With LDA, we obtain for cubic NaAg<sub>3</sub>TiS<sub>4</sub> (P-43m, no. 215) a mean electron mass of 0.65 electron masses.

With revTPSS, we obtain for ceria (CeO2) (Fm-3m) (+0.75% uniaxial strain along [001]) a volume of 13.5 Å³ per atom. In the lab, unstrained CeO2 (Fm-3m) shows a volume of 13.19 Å³/atom (295 K, diffraction).

With PET-OMAD-S (machine-learned potential), we obtain for orthorhombic Ti<sub>2</sub>CuAl (Amm2, no. 38) a volume of 15.1 Å³ per atom.

Calculations on RbNaCdO2 (C2/m) with PBEsol yield a bulk modulus of 37 GPa.

With PBEsol+D3(BJ), we obtain for orthorhombic Cd<sub>2</sub>HgZnS<sub>4</sub> (Pmm2, no. 25) a mean electron mass of 0.11 electron masses.

Calculations on rhombohedral Sc<sub>2</sub>PbSnO<sub>6</sub> (R3, no. 146) (+2% biaxial strain in the (0001) plane) with SG4 yield a volume of 13.2 Å³ per atom.

Calculations on chalcopyrite AISe (I-42d, no. 122) with PBEsol yield a lowest optical phonon at the zone centre (negative if imaginary) of 25.93 cm⁻¹.

Calculations on CuK4RbO2Te (P4/mmm) (on the lattice of RbK4CuO2Se) with PBEsol (remark: doubtful) yield a mean electronic relative permittivity of 3.530 and a long-wavelength refractive index (mean over directions) of 1.879.

With r2SCAN+D3(BJ), we obtain for monoclinic Ti<sub>2</sub>PSe<sub>2</sub> (C2/m, no. 12) a lattice constant a of 6.068 Å, a lattice constant b of 3.505 Å, a lattice constant c of 9.117 Å, a density of 5.000 g/cm³, a mean distance to the nearest neighbour of 2.500 Å and a mean distance from Ti to its 6 nearest neighbours of 2.508 Å.

With r2SCAN, we obtain for tetragonal Cs<sub>2</sub>KZrOH<sub>5</sub> (I4mm, no. 107) (-0.5% uniaxial strain along [100]) a lattice constant c of 9.570 Å, a density of 3.355 g/cm³, a mean distance to the nearest neighbour of 2.314 Å, a shortest distance from Cs to its first shell of neighbours of 3.234 Å, a longest distance from Cs to its first shell of neighbours of 3.470 Å and a mean transverse strain of 0.127 %.

With r2SCAN, we obtain for tetragonal In<sub>2</sub>BiSb (P-4m2, no. 115) a bulk modulus of 40 GPa.

With optB86b-vdW, we obtain for orthorhombic La<sub>2</sub>TaNb<sub>3</sub>Ru<sub>4</sub> (C222, no. 21) a density of states within about 0.2 eV of the Fermi level of 0.807 states/eV per atom.